Calculated properties

Crystal & Symmetry & System & Theory & Result & measured \\
\hline
Rh$_{7}$Zn & Fm$\bar{3}$m & - & DFT (PBEsol) & heat of formation -0.08 eV atom⁻¹ & - \\
VAu2 & P6/mmm & on the lattice of NbAu2 & DFT (PBEsol) & mean nearest-neighbour (NN) spacing 2.698 Å; mean distance d$_{avg}$ of the 14 nearest atoms from the V site 2.969 Å & - \\
MnNb$_{2}$S$_{4}$Se$_{2}$ & P3m1 & non-spin-polarized & rVV10 & a-axis length 3.351 Å; unit-cell parameter c 18.77 Å; D$_{calc}$ 4.794 g/cm^3; mean nearest-neighbour (NN) spacing 2.480 Å & - \\
CeIr$_{3}$ & R$\bar{3}$m & -0.8% strain applied along the [11$\bar{2}$0] axis & PET-OMat-S (machine-learned potential) & volume 18.0 Å3/atom & unstrained CeIr3 (R-3m): volume = 17.65 Å³/atom (diffraction) \\